Within PBE, SnTiS₄ (P2/m) is found to have a density of states within about 0.2 eV of the Fermi level of 0.166 states/eV per atom.

A (101̄1)-oriented surface of Co₆TiGe₆ (P6/mmm) (7.6 Å film) was studied in LDA, where its density of states within about 0.2 eV of the Fermi level equals 0.850 states/eV per atom.

Within PBEsol, a (010)-oriented surface of Ti₃ZrN₄ (C2/m) (7.6 Å film) is found to have a density of states within about 0.2 eV of the Fermi level of 0.514 states/eV per atom.

Within WC, a slab model of the (111) surface of CoSi₂ (about 12 Å thick, with Ti for the outermost Si) (remark: doubtful) is found to have a density of states within about 0.2 eV of the Fermi level of 0.772 states/eV per atom.

A (0001)-oriented surface of NiSi₂ (P3̄m1) (15.9 Å film) was studied in PBE, where its density of states within about 0.2 eV of the Fermi level equals 0.433 states/eV per atom.

A (110)-oriented surface of B2 CuSc (Pm3̄m) (13.8 Å film) was studied in PBE, where its density of states within about 0.2 eV of the Fermi level equals 0.890 states/eV per atom.

Within PBE, a (001)-oriented surface of CrB-type CaSi (11.7 Å film) (remark: doubtful) is found to have a density of states within about 0.2 eV of the Fermi level of 0.225 states/eV per atom.

Within PBE, a (001)-oriented surface of CrB-type VB (8.9 Å film) is found to have a density of states within about 0.2 eV of the Fermi level of 0.459 states/eV per atom.

Within LDA, a (0001)-oriented surface of hcp Cu (16.6 Å film) is found to have a density of states within about 0.2 eV of the Fermi level of 0.313 states/eV per atom.

Within PBEsol, the (110) surface of CoCuAl2 (P4/mmm) (8.1 Å film) is found to have a density of states within about 0.2 eV of the Fermi level of 0.524 states/eV per atom, a spin polarisation near the Fermi level of -8.18 % and a largest spin moment on one atom of 0.320 μB.

Within WC, fct PtFe is found to have a density of states within about 0.2 eV of the Fermi level of 0.637 states/eV per atom, a mean Fermi velocity of 5.202 10⁵ m/s, a spin polarisation near the Fermi level of -33.33 % and a largest spin moment on one atom of 2.866 μB. Experiment gives it an ordered moment of 2.8 μB (for Fe, by neutron diffraction, on a bulk sample).

Within PBEsol, the (110) surface of CoCuAl (F-43m) (3.9 Å film) is found to have a density of states within about 0.2 eV of the Fermi level of 1.011 states/eV per atom, a spin polarisation near the Fermi level of -49.30 % and a largest spin moment on one atom of 1.060 μB.

rocksalt YSe was studied in PBEsol, where its density of states within about 0.2 eV of the Fermi level equals 0.494 states/eV per atom and its mean Fermi velocity equals 8.503 10⁵ m/s.

HfSeTe (P3m1) was studied in rev-vdW-DF2, where its density of states within about 0.2 eV of the Fermi level equals 0.222 states/eV per atom and its mean Fermi velocity equals 3.808 10⁵ m/s.

A slab model of the (112̄0) surface of Sn₂PdAu (about 8 Å thick, with Pb for the outermost Sn) was studied in PBE, where its density of states within about 0.2 eV of the Fermi level equals 0.660 states/eV per atom.

Within PBEsol, a (001) film of TaC (about 11 Å thick, with Nb for the outermost Ta) is found to have a density of states within about 0.2 eV of the Fermi level of 0.326 states/eV per atom.

Within PBEsol, a slab model of the (101) surface of Co₂CaAs₂ (about 11 Å thick (on the ordered crystal's own axes)) is found to have a density of states within about 0.2 eV of the Fermi level of 0.700 states/eV per atom, a spin polarisation near the Fermi level of 6.92 % and a largest spin moment on one atom of 0.168 μB.

A freestanding sheet of WNbSe₄ (C2/m) (2 layers) was studied in r²SCAN+rVV10, where its density of states within about 0.2 eV of the Fermi level equals 0.499 states/eV per atom.

A (112̄0)-oriented surface of Sn₂Mg₂As₃ (R3m) (4.0 Å film) was studied in r2SCAN (remark: doubtful), where its density of states within about 0.2 eV of the Fermi level equals 0.166 states/eV per atom.

A (110)-oriented surface of CuAgTi₂ (P4mm) (4.5 Å film) was studied in r²SCAN+SOC, where its density of states within about 0.2 eV of the Fermi level equals 1.107 states/eV per atom.

Within r2SCAN, CePd2Ga2 (P4/nmm) is found to have a density of states within about 0.2 eV of the Fermi level of 0.850 states/eV per atom, a spin polarisation near the Fermi level of 16.01 % and a largest spin moment on one atom of 0.905 μB.

Within PBE, the (11-20) surface of PdNi (R-3m) (8.1 Å film) is found to have a density of states within about 0.2 eV of the Fermi level of 1.652 states/eV per atom, a spin polarisation near the Fermi level of -79.73 % and a largest spin moment on one atom of 0.920 μB.

Within PBE, a (101)-oriented surface of ZnNa₂ (I4/mcm) (9.0 Å film) (remark: doubtful) is found to have a density of states within about 0.2 eV of the Fermi level of 0.553 states/eV per atom.

The (0001) surface of Re (P63/mmc) (4.5 Å film) was studied in WC, where its density of states within about 0.2 eV of the Fermi level equals 0.931 states/eV per atom.